DFT results

Mn₃Ir(0001) in P6₃/mmc, no. 194, 6.0 Å thick film
functional: DFT (LDA)
remark: doubtful
work function φ: 5.0 eV

Ga₂ScAl₃B₂N₈ in Cm, no. 8
functional: DFT-PBE
me*: 0.76 m₀

TaS2 in R-3m, sheet, 1 layer
functional: DFT (LDA)
work function φ: 5.3 eV
measured: TaS2 (P63/mmc): work function 5.6 eV

CaF2-type NiSi₂(111), 18.9 Å thick film
functional: DFT-PBEsol
density of states N(E) averaged over approximately EF ± 0.2 eV: 0.321 states/eV per atom

4H-PbI₂, isolated sheet, 1-layer
functional: PBE0@PBE
calculated bandgap: 4.0 eV
measured: PbI2 (P63mc): optical gap 2.58 eV (nanostructure, 3 layers, 3 nm, 4 K, exciton photoluminescence peak wavelength)

Ga₂AlInO₆ in R3, no. 146
functional: DFT (LDA)
remark: doubtful
harmonic mean of the directional hole effective masses: 1.459 m₀

Cd₂AsP₃ in C2, no. 5
functional: HSE06@PBE
calculated bandgap: 1.3 eV

PtCu₅(010) in Cmmm, no. 65, 21.5 Å thick film
functional: DFT-PBEsol
work function φ: 4.7 eV

β-AlCo
functional: DFT-r2SCAN
Hill shear modulus: 139.2 GPa
VRH Young's modulus: 338.7 GPa
elastic modulus C11: 344.6 GPa
elastic modulus C12: 125.8 GPa
elastic modulus C44: 163.7 GPa
VRH Poisson's ratio: 0.216
measured: Young's modulus 300 GPa

WMoS4 in P-6m2, In substituting for Mo, 1 in 4
functional: DFT (LDA)
remark: doubtful: it includes the strain energy of another functional's geometry
substitutional energy: 5.8 eV

rhombohedral MoS₂, isolated sheet, number of layers: 3
functional: DFT (LDA)
energy of cleavage: 0.2 J m⁻²

Co₂GeSi(100) in C2/m, no. 12, 11.6 Å thick film
functional: DFT-PBE
surface energy σ: 1.7 J m⁻²